Calculations on kesterite CuAgZnSnS4 with HSE yield a volume per atom of 21.7 A^3/atom. Calculations on Mn3Pt (P63/mmc) with r²SCAN+rVV10 (remark: doubtful: a missing or small moment may come from starting with too little spin, or none) yield a volume per atom of 11.5 A^3/atom. In the lab, Mn3Pt (Pm-3m) shows a volume of 14.08 Å³/atom (diffraction). Calculations on ZrTiTa2Mo6 (Amm2) with MACE-MPA-0 (machine-learned potential) yield a volume per atom of 16.8 A^3/atom. Calculations on the La-Cu-Ag compound LaCu2Ag3 (P6/mmm, #191) with r²SCAN+rVV10 yield a volume per atom of 18.7 A^3/atom. Calculations on NbZn2 (I4/mmm) with GGA-PBEsol yield a volume per atom of 14.8 A^3/atom. As measured, NbZn2 (P63/mmc) has a volume of 15.02 Å³/atom (diffraction). Calculations on Ga3AlP2Sb2 (P3m1, #156) with r²SCAN+SOC yield a volume per atom of 24.4 A^3/atom. Calculations on SrAg2Al3 (P6/mmm) with SG4 yield a volume per atom of 19.8 A^3/atom. With MS-B86bl, we obtain for the Ta-Nb compound TaNb (Cmmm, #65) a volume per atom of 17.8 A^3/atom. With r²SCAN+rVV10, we obtain for Sr4SeTeS2 (Cmmm, #65) a volume per atom of 30.5 A^3/atom. Calculations on the calcium platinum oxide Ca3PtO4 (I4/mmm, #139) with r²SCAN yield a volume per atom of 13.6 A^3/atom. With GAM, we obtain for LiSrAs (P4/nmm) a volume per atom of 24.9 A^3/atom. Measurements on LiSrAs (Pnma) find a volume of 23.13 Å³/atom (295 K, diffraction). Calculations on the Ca-Cu-Zn compound CaCu2Zn2 (I4/mmm, #139) with HSE12 yield a volume per atom of 18.3 A^3/atom. Calculations on GeSiO4 (Cmmm) (at 9 GPa) with GGA-PBEsol yield a volume per atom of 8.4 A^3/atom. Calculations on W3S8O (Cmmm, #65) (pressurized to 8 GPa) with MACE-MPA-0 (machine-learned potential) yield a volume per atom of 22.8 A^3/atom. With HSE, we obtain for Ba2TlSbO6 (I4/m) (at 12 GPa) a volume per atom of 13.7 A^3/atom. With r²SCAN, we obtain for Sc3Se2S (Immm, #71) (+2% axial strain in the [001] direction) a volume per atom of 19.7 A^3/atom.